wurtzite aluminum monophosphide(10-10) surface (P6_3mc), slab thickness = 16.7 Å by PBE → calculated direct band gap 1.921 eV [experiment: bulk AlP (zincblende, F-43m): smallest direct gap = 3.62 eV (300 K, excitonic gap, photoluminescence)]
CoFeB2(100) surface (Pmn2_1), slab thickness = 4.5 Å by WC → magnetic moment per atom 0.4 μ_B/atom
CdMg2O3(100) surface (C2/m), slab thickness = 6.6 Å by revPBE → IP 4.4 eV
B2O3 (diboron trioxide) (R-3c), sheet, 4L by rev-vdW-DF2 → calculated band-gap energy 4.7 eV [experiment: bulk B2O3 (phase not stated): band gap = 9.0 eV]
ordered Sc0.25Ga0.25Al0.5N(010) surface (Cm), slab thickness = 8.1 Å by PBE → IP 5.0 eV
ordered CaSn0.5Ge0.5 (Amm2), indium-on-tin substitution (In_Sn), x_In = 25% by PBEsol → electronic density of states near the Fermi level (within about 0.4 eV) 0.432 states/eV per atom
TiZrHfN3(010) surface (Imm2), slab thickness = 4.4 Å by PBEsol → mean nearest-neighbour distance 2.140 angstrom, slab thickness between the outermost nuclei 2.438 angstrom, shortest interatomic distance 2.106 angstrom
Au (gold) (Im-3m), (110)-oriented surface, slab thickness = 9.2 Å by optB88-vdW → electronic density of states near the Fermi level (within about 0.2 eV) 0.313 states/eV per atom
AlInCdS4 (R3m), sheet, number of layers: 1 by PET-MAD-S 1.6+D3(BJ) (machine-learned potential) → cleavage energy 0.3 J/m²
ordered Mg0.5Cd0.5SnO3 (R3), aluminum-on-tin substitution (Al_Sn) (site 1 of 2), 1 out of 8 by r²SCAN → total magnetic moment per cell 1 μ_B, largest atomic spin magnetic moment 0.112 μ_B
ordered Hf0.5Ti0.5S2(010) surface (Pc), slab thickness = 6.0 Å by PBE → γ_surf 0.3 J/m²
BN (P-6m2) by HSE06@PBE → calculated band-gap energy 5.6 eV [experiment: optical gap = 6.04 eV (deep-UV cryogenic micro-photoluminescence of the exciton)]